Calculated properties

crystal, space group, system, lab value, theory, remark, result
orthorhombic AlInN₂, Pmn2₁, at 3 GPa, -, PBE, without LO-TO splitting, highest Γ-point phonon frequency 723 1/cm
trigonal AsIn₃P₂, P3m1, -, -, PBE, -, elastic stiffness c44 25.28 GPa; Hill-averaged Poisson ratio 0.279; empirically estimated Vickers hardness 4.318 GPa; polycrystalline P-wave velocity 4.383 km s⁻¹; shear sound speed (polycrystalline) 2.428 km s⁻¹; Debye temperature Θ_D from the average sound velocity 266.9 K
NiAs-type NiTe, P63/mmc, -, volume = 18.45 Å³/atom (diffraction), PBEsol, -, volume 17.7 Å3/atom
rhombohedral S₂SnZn, R3m, -, -, HSE06@PBE, -, calculated band gap E_g 1.49 eV
CsCl-type TaW, -, -, -, PET-OMAD-S (machine-learned potential), -, volume 16.5 Å3/atom
hexagonal NbScSe₂Te₂, P6̄m2, -, -, r2SCAN+D3(BJ), -, volume 25.9 Å3/atom
AgCuAl, P3m1, -, -, LDA, -, DOS near E_F (about ±0.2 eV) 0.294 states/eV per atom; average v_F 9.395 10⁵ m/s
WV3Si2Ge2, Pm, +3% shear strain between [010] and [100], -, rSCAN, -, DOS near E_F (about ±0.2 eV) 0.580 states/eV per atom
wurtzite AsGa, P6₃mc, +0.75% uniaxial deformation along [0001], AsGa (phase not stated): band gap = 1.43 eV (low-temperature grown), HSE06@PBE, -, calculated band gap E_g 1.04 eV
rhombohedral MoSTe, R3m, under biaxial strain of +1.5% in the (0001) plane, -, LDA, -, softest optical mode frequency at q = 0 (negative if unstable) 164.1 1/cm
orthorhombic HfN₃TiZr, Imm2, +0.75% uniaxial deformation along [100], -, PBEsol, -, DOS near E_F (about ±0.2 eV) 0.374 states/eV per atom; strain energy 0.726 meV/atom; σ_uniaxial (tensile > 0) 2.892 GPa
ZrSiO4, Pmma, -, ZrSiO4 (I41/amd): volume = 10.88 Å³/atom (diffraction), SevenNet-0 (machine-learned potential), -, volume 23.7 Å3/atom